First-principles data

* CoCu₈ (I4/mmm, #139): PET-OMat-S (machine-learned potential) volume 11.7 A^3/atom
* MgY₂O₄ (Cmce, #64): DFT-HSE06 volume 12.2 A^3/atom
* SrZn2GaSi (I4mm), +1.6% uniaxial strain along [100]: r2SCAN+D4 volume 19.4 A^3/atom
* ordered In₀.₂₅Ga₁.₂₅Al₀.₅O₃ (P1, #1): DFT-HSE06 volume 10.0 A^3/atom
* CaLaAlGaSi₂ (C2/m, #12): vdW-DF3-opt2 volume 22.1 A^3/atom
* InTe (Fm3̄m, #225): DFT-r2SCAN volume 30.2 A^3/atom; vs measured: volume = 29.22 Å³/atom (diffraction)
* CaAuSb (Amm2, #38): AM05 volume 25.4 A^3/atom; vs measured: CaAuSb (P63/mmc): volume = 23.85 Å³/atom (diffraction)
* PoTe₃Cl₄ (Cm, #8): HSE06+D3(BJ) volume 28.0 A^3/atom
* Cd3HgZn3S7 (R3m): PET-MAD-S 1.6 (machine-learned potential) volume 22.9 A^3/atom
* TiMo₂Se₆ (P3m1, #156), -1% biaxial strain in the (0001) plane: r2SCAN+D3(BJ) volume 20.6 A^3/atom
* RbCu₃TeSe (P3m1, #156): DFT-r2SCAN volume 29.4 A^3/atom
* K₂RbErI₆ (R3, #146): DFT-r2SCAN volume 49.2 A^3/atom
* Cu2SiS3 (Cmc21), +2% uniaxial strain along [100]: DFT-PBEsol volume 17.2 A^3/atom
* wurtzite BeO, -1% uniaxial strain along [11-20]: DFT-PBEsol volume 6.8 A^3/atom; vs measured: unstrained BeO (P63mc): volume = 6.90 Å³/atom (diffraction)
* chalcopyrite CdGeAs₂, +3% uniaxial strain along [110]: DFT-r2SCAN volume 25.5 A^3/atom
* CdHgS2 (P-4m2): optB88-vdW volume 26.4 A^3/atom